Computed values

According to DFT-r2SCAN, cubic KNiCrF₆ in F-43m has an energy of formation of -2.83 eV per atom.
According to DFT-PBE, rhombohedral Hg₃TeI₄ in R3m has an energy of formation of -0.22 eV per atom.
According to DFT-r2SCAN, cubic Ni₃Al₄Si₃ in Im-3m has an energy of formation of -0.20 eV per atom.
According to DFT-PBEsol, rhombohedral Bi₂HgF₈ in R-3m has a volume of 13.3 Å³ per atom.
According to DFT-r2SCAN, KBaCo4P4 in Cmmm has an energy of formation of -0.73 eV per atom.
At the DFT-PBE level, tetragonal Ba₂Ge in P4₂/mnm shows a density of 3.75 g/cm³, a cohesive energy of 2.85 eV/atom and a states at Fermi level of 0.57 per eV per atom.
According to DFT-PBEsol, cubic Ti₇CrFe₈ in Pm-3m has a density of 7.10 g/cm³ and a states at Fermi level of 0.49 per eV per atom.
According to r2SCAN+D4, trigonal Bi₂O₂Se in P-3 has a density of 8.59 g/cm³ and an energy above competing phases of 52 meV/atom.
At the r2SCAN+rVV10 level, orthorhombic BaFe₂S₃ in Cmcm shows an energy of formation of -1.24 eV per atom.
As measured, Ba2FeWO6 (Fm-3m) has a volume of 13.46 Å³/atom (diffraction). At the r2SCAN+U level, cubic Ba₂FeWO₆ in Fm-3m shows a volume of 13.6 Å³ per atom.
According to r2SCAN+D3, monoclinic C₂N₄S₂ in C2/m has a density of 1.90 g/cm³.
At the DFT-r2SCAN level, rhombohedral Hf₂Cu₅In in R-3m shows a bulk modulus of 144 GPa.
At the DFT-PBEsol level, tetragonal ThUPdPt₅ in P4/mmm shows a mean linear thermal expansion at 300 K in the full quasi-harmonic approximation by PBEsol of 10.1 10⁻⁶/K and a share of the other modes' expansion at 300 K that stiffening modes cancel, by PBEsol of 0.0 %.
At the r2SCAN+U level, monoclinic LaBi₃Fe₄O₁₂ in Pm shows a calculated band gap of 2.40 eV.
At the DFT-r2SCAN level, AcCdInO4 in P4/nmm shows a calculated band gap of 0.00 eV.
At the DFT-HSE06 level, monoclinic NaMgBO₃ in C2/c shows a calculated least direct gap of 5.66 eV.
According to DFT-r2SCAN, ZrHgGa in Cmmm has a shear modulus of 48 GPa and a Young's modulus of 125 GPa.
According to DFT-PBE, tetragonal LaMnO₄ in I4₁/amd has a net moment of 0.00 μB per atom.
At the DFT-r2SCAN level, Li2NiH6 in Fm-3m shows a Bader charge of H of -0.34 e.
At the GW (G0W0@r2SCAN) level, pentahydrite (MgSO₄·5H₂O) shows a calculated band gap of 9.39 eV.
According to DFT-r2SCAN, tetragonal HfPdGa₅ in P4/mmm has an energy of formation of -0.38 eV per atom.
According to DFT-HSE06, tetragonal TlAuSe₂ in P4/mbm has a net moment of 0.00 μB per atom.
According to DFT-r2SCAN, rhombohedral Y₂Be₂S in R-3m has a density of 4.05 g/cm³, a cohesive energy of 4.71 eV/atom and a states at Fermi level of 0.786 per eV per atom.
At the G0W0@r2SCAN, before the exciton level, monoclinic ZrTiN₂Cl₂ in P2₁/m shows a calculated band gap by G0W0, before the exciton of 2.34 eV.